DFT results

## Br5 Li1 Rb2 Tl1 in Cmc2_1
r2SCAN+rVV10 results
atomic volume: 32.6 A^3/atom

## Sb1 Te2 in P-3m1
r2SCAN+rVV10 results
atomic volume: 31.8 A^3/atom

## Co1 In8 Sc2 in P4/mmm
r²SCAN results
atomic volume: 21.5 A^3/atom

## Al1 Ba1 Pt2 Zn1 in I-4m2
r²SCAN results
atomic volume: 21.0 A^3/atom

## La1 Mn1 O1 Te2 in C2/m
r²SCAN results
atomic volume: 23.4 A^3/atom

## Zr3PbC2 MAX phase
r²SCAN results
atomic volume: 16.8 A^3/atom

## TlLa(SO4)2 in R-3m
r²SCAN results
atomic volume: 14.4 A^3/atom

## As1 Br5 Cs2 in I4mm
r2SCAN+rVV10 results
atomic volume: 38.1 A^3/atom

## Co1 Ti4 in I4/m
r²SCAN results
atomic volume: 15.5 A^3/atom

## As3 O8 Tl1 in P-3
r²SCAN results
atomic volume: 14.7 A^3/atom

## Ni1 Ti1 Zr1 in Pnma
r²SCAN results
atomic volume: 16.8 A^3/atom

## ScMg2In5 in I4/mmm
r²SCAN results
atomic volume: 23.3 A^3/atom

## Hg1 I2 O2 Sr2 in C2/m
r2SCAN+rVV10 results
atomic volume: 25.8 A^3/atom

## Cl2 H2 O2 Sr1 Yb1 in P3m1
r²SCAN results
atomic volume: 17.1 A^3/atom

## F2 I2 Mn1 in Cmmm
r2SCAN+U+rVV10 results
atomic volume: 22.1 A^3/atom

## Rb2(SH)Br in P21/m
r2SCAN+rVV10 results
atomic volume: 31.4 A^3/atom

## Br6 Cr1 Cu1 Tl2 in Fm-3m
r2SCAN+U+rVV10 results
atomic volume: 26.8 A^3/atom

## C24H30CdN4O10S2 in C2
r2SCAN+rVV10 results
atomic volume: 9.3 A^3/atom

## La2 Ni1 Pd3 Sb4 in P-4m2
r²SCAN results
atomic volume: 22.4 A^3/atom

## Au3 K1 Rb2 Sb2 in R-3m
r2SCAN+rVV10 results
atomic volume: 31.7 A^3/atom

## C20H12Cl4N2O2 in P-1
r2SCAN+rVV10 results
atomic volume: 11.4 A^3/atom
observed: volume 12.06 Å³/atom (174 K, diffraction)

## As2 Cs1 Rb1 Sr2 in P4mm
r2SCAN+rVV10 results
atomic volume: 39.7 A^3/atom

## Ce1 I4 Pu1 in Imma
r2SCAN+U results
atomic volume: 43.2 A^3/atom

## Co1 In2 Mg1 in Cmcm
r²SCAN results
atomic volume: 19.1 A^3/atom